First-principles data

| Formula | Symmetry | System | Theory | Computed VBM–CBM gap [eV] | measured |
|---|---|---|---|---|---|
| magnesium zinc oxide MgZn₃O₄ | Cc | -3% biaxial strain in the (001) plane | HSE06@PBE | 3.2 | MgZn3O4 (alloy, P63mc): band gap = 3.83 eV (film, optical absorption) |
| indium gallium phosphide InGaP₂ | Pmn2₁ | - | HSE06@PBE | 1.7 | InGaP2 (phase not stated): band gap = 1.8 eV |
| lead scandium niobium oxide Pb₂ScNbO₆ | Amm2 | - | GGA-PBEsol | 2.7 | Pb2ScNbO6 (alloy, Pm-3m): band gap = 3.2 eV (optical absorption edge) |
| Sr3ZrHf2O9 | P4/mmm | -1.5% biaxial strain in the (001) plane | GGA-PBEsol | 3.5 | - |
| moschelite (HgI) | I4/mmm | at 1 GPa | GLLB-SC | 1.9 | HgI (I4/mmm): band gap = 2.37 eV (at 300 K, by optical absorption, on a single crystal) |
| CoPS₃ | C2/m | - | optB88-vdW | 0.0 | - |
| sodium tantalum oxide NaTa₃O₈ | Pmmn | - | HSEsol | 4.6 | - |
| PbVO3 | P4mm | - | GGA-PBE | 0.4 | - |
| CdMnTe2 | Cm | +1.5% biaxial strain in the (001) plane, other dimensions held | GGA-PBE | 1.0 | unstrained CdMnTe2 (alloy, F-43m): band gap = 2.2 eV (293 K, optical absorption edge) |
| cadmium zinc telluride CdZnTe₂ | P3m1 | - | PBEsol+D3(BJ) | 1.0 | - |
| CuAu-ordered AsGa₂P | - | +3% biaxial strain in the (001) plane, other dimensions held | PBE0@PBE | 1.6 | unstrained AsGa2P (alloy, F-43m): band gap = 2.0 eV (300 K) |
| In2Ga3As5 | R3m | - | HSE06+D3(BJ) | 0.6 | Ga0.6In0.4As (alloy, F-43m): band gap = 0.9 eV (polycrystal, direct, n-type, extrapolated to 0 K, optical absorption) |
| umangite (Cu₃Se₂) | - | +4.5% shear strain between [001] and [110] | DFT-LDA | 0.0 | - |
| As₃CNb₄ | P3m1 | - | DFT-LDA | 0.0 | - |
| HfTaC2 | Cm | - | RPBE | 0.0 | - |
| C₃Si | P4̄m2 | - | HSE06@PBE | 2.3 | - |
| CSi₅Sn₂ | Cmm2 | -0.75% uniaxial strain along [010] | GGA-PBE | 0.0 | - |
| rock salt ClNa | Fm3̄m | - | HSE06@PBE | 6.3 | band gap = 8.97 eV |
| Pb₄S₃Se | Cmmm | - | optB86b-vdW | 0.4 | - |
| GeSi₉ | I4̄ | -2.4% biaxial strain in the (001) plane, other dimensions held | GGA-PBEsol | 0.2 | - |
| SnSiO4 | P2 | -2% biaxial strain in the (001) plane | DFT-LDA | 2.5 | - |
| cesium scandium bromide CsScBr₃ | P6₃/mmc | - | GGA-PBEsol | 0.0 | - |
| Al₃B₅N₄P₄ | Cm | - | GGA-PBE | 0.0 | - |
| tin oxide SnO₂ | P4₂/nmc | - | GW (G0W0@LDA) | 2.0 | SnO2 (P42/mnm): band gap = 3.6 eV (n-type) |